First-principles data

When ZnSe in R3m, rhombohedral ((0001)-plane biaxial strain: +2%, cell clamped out of plane) is calculated with Stillinger-Weber (force field), the lowest optical phonon frequency at Γ (imaginary shown as negative) is 53.49 cm-1.
When Ca2SeH2 in I4/mmm, tetragonal is calculated with AFQMC, the cohesive energy per atom is 3.439 eV per atom.
When TiSnS3Se in Pm is calculated with rev-vdW-DF2, the density of states within about 0.2 eV of the Fermi energy is 0.245 states/eV per atom.
We ran r²SCAN on AgInSn2 in P4/mmm (+2.25% shear strain between [100] and [001]) and found that its mean nearest-neighbor separation is 3.099 Å, its minimum first-shell coordination distance d_min of Ag is 3.031 Å and its longest Ag–X distance (X = first-shell neighbor) is 3.304 Å.
When Pt2IrMo3 in P4/mmm, tetragonal is calculated with rev-vdW-DF2, the V/N is 15.1 Å^3/atom.
We ran r²SCAN on BaTa2O6 in P-31m (+1.6% biaxial strain in the (0001) plane, other dimensions held) and found that its calculated minimum direct band gap is 4.628 eV. Measurements on unstrained BaTa2O6 (tetragonal, P4/mbm) find a band gap of 3.8 eV.
We ran GGA-PBEsol on RuZr2Si2 in Immm, orthorhombic (uniaxially strained by -1% along [001]) and found that its lowest optical phonon frequency at Γ (imaginary shown as negative) is 151.2 cm-1.
We ran GGA-PBEsol on GeSi7C8 in F-43m, cubic and found that its orientationally averaged effective hole mass (harmonic average) is 0.512 m_0, its shear modulus (VRH average) is 181.6 GPa, its aggregate Young's modulus Y (VRH) is 425.9 GPa, its elastic modulus C11 is 381.1 GPa and its elastic modulus C12 is 134.7 GPa.
We ran GGA-PBEsol on LiAu3 in P4/mmm, tetragonal and found that its lowest optical phonon frequency at Γ (imaginary shown as negative) is 48.37 cm-1, its basal-plane resistivity due to electron-phonon scattering at 300 K is 3.261 μΩ cm, its 300 K lattice-scattering resistivity along c is 8.150 μΩ cm, its λ is 0.247 and its mean free path of electrons at 300 K is 25.48 nm.
We ran r²SCAN on L12 MnNi3 in Pm-3m (+0.8% biaxial strain in the (001) plane) and found that its lowest optical phonon frequency at Γ (imaginary shown as negative) is 209.8 cm-1.
We ran r²SCAN on InScN2 in Pmmn, orthorhombic and found that its orientationally averaged effective hole mass (harmonic average) is 0.593 m_0.
We ran DFT-LDA on BiTl2YSe2S2 in P2/m, monoclinic (remark: doubtful: it includes the strain energy of another functional's geometry) and found that its ΔH_mix relative to YTl2BiS4 (P2/m) and YTl2BiSe4 (P2/m) is 2.062 meV/atom.
We ran HSE03 on InZnTi4C2 in P-6m2, hexagonal and found that its calculated bandgap is 0.00 eV.
When RhF3 in R-3c, rhombohedral is calculated with PET-MAD-S 1.6+D3(BJ) (machine-learned potential), the V/N is 11.6 Å^3/atom. When it is measured, the volume is 11.64 Å³/atom (diffraction).
We ran HSE on Al2ZnSiN4 in I-42m, tetragonal and found that its calculated bandgap is 4.53 eV.
When SrHOBr in P63mc, hexagonal is calculated with r²SCAN (remark: without LO-TO splitting), the top zone-centre optical mode is 3747 cm-1.
We ran GGA-PBEsol on rock-salt SnTe in Fm-3m (-1% biaxial strain in the (111) plane) and found that its lattice parameter a is 6.251 Å, its crystal density is 6.700 g/cm^3, its mean nearest-neighbor separation is 3.126 Å, its minimum first-shell coordination distance d_min of Sn is 3.126 Å, its longest Sn–X distance (X = first-shell neighbor) is 3.126 Å and its perpendicular strain ε⊥ along the (111) normal is 1.026 %. Experiment gives unstrained SnTe (Fm-3m) a density of 6.5 g/cm³. Experiment gives unstrained SnTe (cubic, Fm-3m) a = 6.298 Å.
When Pt3Ag2Cu in P-3m1 (+2% uniaxial strain along [11-20]) is calculated with r²SCAN, the density of states within about 0.2 eV of the Fermi energy is 0.401 states/eV per atom, the E_strain is 3.953 meV/atom and the longitudinal stress in uniaxial tension (+) or compression (−) is 3.986 GPa.
We ran PET-OMat-S (machine-learned potential) on Al3Ni2Mo in P4/mmm, tetragonal (remark: without LO-TO splitting) and found that its top zone-centre optical mode is 359 cm-1.
When Ni2Pt7 in P-31m, trigonal (external pressure of 5 GPa) is calculated with GGA-PBEsol, the V/N is 13.9 Å^3/atom.
We ran GGA-PBEsol on CaBa3 in I4/mmm, tetragonal (fixed Ba3Sr cell) and found that its density of states within about 0.2 eV of the Fermi energy is 1.806 states/eV per atom, its mean magnitude of the group velocity on the Fermi surface is 2.074 10⁵ m/s, its polarization-averaged intraband plasma energy is 1.948 eV, its in-plane Drude plasma frequency is 1.943 eV, its Drude ħω_p (c-axis component) is 1.958 eV and its ρ0λ averaged over transport directions is 33.26 10⁻¹⁶ Ω m².
When Cu4Cd2SiGeS8 in Pm is calculated with r2SCAN+rVV10, the E_form is -0.64 eV per atom.
We ran DFT-LDA on PdCa3Ba in Pm-3m, cubic and found that its E_form is -0.31 eV per atom.
We ran GGA-PBEsol on Co3Si in P63/mmc (+1.2% uniaxial strain along [0001]) (remark: without LO-TO splitting) and found that its top zone-centre optical mode is 359 cm-1.
When InIr2Y2 in Immm, orthorhombic ((100) in-plane biaxial strain of -1.5%) is calculated with r²SCAN (remark: without LO-TO splitting), the top zone-centre optical mode is 193 cm-1.
When Mo3S2Se2Te2 in P3m1, trigonal is calculated with HSE, the calculated bandgap is 0.00 eV.
When Al2GaScN4 in Cmmm, orthorhombic (uniaxially strained by +1.5% along [100]) is calculated with PET-OMAD-S (machine-learned potential) (remark: without LO-TO splitting), the top zone-centre optical mode is 733 cm-1.
When BeCd4STe4 in Imm2 is calculated with GGA-PBEsol, the calculated bandgap is 0.59 eV.
We ran HSE on defect chalcopyrite Ga2MnS4 and found that its lattice parameter a is 5.511 Å, its lattice parameter c is 10.28 Å and its crystal density is 3.432 g/cm^3. Experimentally, Ga2MnS4 (I-4) has a = 5.46 Å (single crystal, X-ray diffraction). Experimentally, Ga2MnS4 (α, C2/c) has a density of 3.6 g/cm³ (X-ray density).
We ran TASK on Al2AsSb in P3m1, trigonal (external pressure of 1 GPa) and found that its calculated minimum direct band gap is 1.661 eV.
When WPt in Amm2 is calculated with AM05, the density of states within about 0.2 eV of the Fermi energy is 0.570 states/eV per atom.
When ZnAu2CaSr in Imm2, orthorhombic (uniaxially strained by +2% along [001]) is calculated with PET-MAD-S 1.6 (machine-learned potential) (remark: without LO-TO splitting), the top zone-centre optical mode is 153 cm-1.